Simulation summary

Crystal, Space group, Case, experiment, Method, Remark, Cell volume per atom [A^3/atom]
AgLa5S8, "I-4, tetragonal", (100)-plane biaxial strain: +1.6%, -, MACE-MPA-0 (machine-learned potential), -, 24.2
L12 TiAl3, Pm-3m, -0.75% biaxial strain in the (001) plane, -, MACE-MPA-0 (machine-learned potential), -, 15.4
ordered NbMo0.5W0.5Se4, "Pm, monoclinic", (001)-plane biaxial strain: +2%, -, rev-vdW-DF2, -, 21.6
GaHSiSr, "P3m1, trigonal", (10-10)-plane biaxial strain: -2.4%, unstrained GaHSiSr (P3m1): volume 19.00 Å³/atom (diffraction), PET-MAD-S 1.6+D3(BJ) (machine-learned potential), -, 17.6
CuGe6Y2, "Amm2, orthorhombic", uniaxial strain ε = +1% along [010], -, PET-OMat-S (machine-learned potential), -, 19.9
BaCr2O5, Pmmn, -, -, r2SCAN+rVV10, -, 13.7
Hf2MoN2Ti, "Amm2, orthorhombic", -, -, r2SCAN+rVV10, -, 13.6
WC-type TeZr, -, uniaxial strain ε = +1.2% along [11-20], unstrained TeZr (P-6m2): volume 23.68 Å³/atom (diffraction), DFT-r2SCAN, -, 24.4
In3La2S6Y, "C2/m, monoclinic", -, -, DFT-PBEsol, -, 26.6
CaCuOS, "P6_3mc, hexagonal", -, -, DFT-r2SCAN, -, 16.5
ordered Ga2Sb1.5As3.5, "R3, rhombohedral", -, -, DFT-r2SCAN, -, 26.1
ordered W0.25Mo0.75S0.5Se1.5, "P-6m2, hexagonal", -, -, r2SCAN+D3(BJ), -, 19.8
Hf6NO, "P3, trigonal", -, -, MACE-MPA-0 (machine-learned potential), -, 17.3
Al4CuNi2, "R-3m, rhombohedral", -, -, MACE-MPA-0 (machine-learned potential), -, 13.5
Gd2CN2O2, P-3m1, -, -, DFT-PBEsol, -, 14.2
FeIO6Rb, "P312, trigonal", -, -, DFT-r2SCAN, doubtful: two programs disagree under PBEsol, 15.5
Al6SbAs5, R3, -, -, GFN1-xTB (tight binding), -, 22.2
Sn3GeTe4, P2/c, +1.5% uniaxial strain along [001], -, DFT-PBEsol, -, 29.7
GaHf2O6Rb, "P4/mmm, tetragonal", (110)-plane biaxial strain: +3%, -, DFT-PBEsol, -, 15.0
Na2AuGaF6, C2/m, -0.5% biaxial strain in the (100) plane, -, DFT-PBEsol, -, 14.5
rock salt CNb, "Fm-3m, cubic", -, volume 11.16 Å³/atom (diffraction), DFT-r2SCAN, -, 11.2
CrGa3Mn2, "P4/mmm, tetragonal", -, -, DFT-PBEsol, not the ground state, 12.8
Be2F3I, Cm, +1.5% uniaxial strain along [010], -, PBEsol+D3(BJ), -, 18.4
BeHg3S4, "P-43m, cubic", -, -, DFT (LDA), -, 21.4